Computed values

Task: estimate the PET-OMAD-S (machine-learned potential) result for Li₃PTe₄ (space group P4̄3m, no. 215) (remark: without LO-TO splitting).
Answer: highest phonon wavenumber at q = 0 (without LO–TO splitting) 377 1/cm

Q: What does vdW-DF-cx give for SnCu (space group P6/mmm, no. 191)?
A: The V/N is 19 Å³ per atom.
As measured, SnCu (P63/mmc) has a volume of 19.33 Å³/atom (diffraction).

Q: What does HSE06 give for wurtzite CdTe ((112̄0) biaxial strain, ε = -0.75%)?
A: The theoretical E_gap is 1.6 eV.
In experiments on CdTe (P63mc), the band gap is 1.47 eV (film, UV-Vis absorption).

Task: estimate the PET-MAD-S 1.6 (machine-learned potential) result for BaIr2As2 (space group I4/mmm).
Answer: lowest zone-centre optic mode frequency (negative when imaginary) 74.25 1/cm

Task: estimate the PET-MAD-S 1.6 (machine-learned potential) result for In₂SnBi₂ (space group C2/m, no. 12) ((100) biaxial strain, ε = -0.5%) (remark: doubtful: it relaxed to a cell whose proportions differ from the given one's by over 8%; without LO-TO splitting).
Answer: highest phonon wavenumber at q = 0 (without LO–TO splitting) 140 1/cm

Task: estimate the r2SCAN result for Pb2Si2CGe3 (space group Cm).
Answer: mean density of states in a window of roughly ±0.4 eV centred on EF 0.133 states/eV per atom and highest phonon frequency at q = 0 for the cell used in the calculation 682.0 1/cm

Task: estimate the BEEF-vdW result for Ba₂N₂H (space group C2/c, no. 15) ((001) biaxial strain, ε = +2%).
Answer: V/N 22 Å³ per atom

Q: What does HSE06 give for Ag3Al2GaSe6 (space group P31m)?
A: The V/N is 22 Å³ per atom.

Task: estimate the HSE06 result for Mg₃Cu₃S₄Te₂ (space group P3m1, no. 156) (4 GPa).
Answer: mean density of states in a window of roughly ±0.4 eV centred on EF 0.410 states/eV per atom

Task: estimate the r2SCAN result for GaTaO₄ (space group C2/m, no. 12).
Answer: V/N 12 Å³ per atom

Task: estimate the PBEsol result for WMoRhPt (space group Pmmm).
Answer: transverse acoustic velocity vT in polycrystalline form 3.239 km/s and θD^el 438.4 K

Q: What does HSE06 give for AlB₂P₂Sb (space group P3m1, no. 156) (remark: doubtful: it includes the strain energy of another functional's geometry)?
A: The formation energy per atom is -0.1 eV/atom.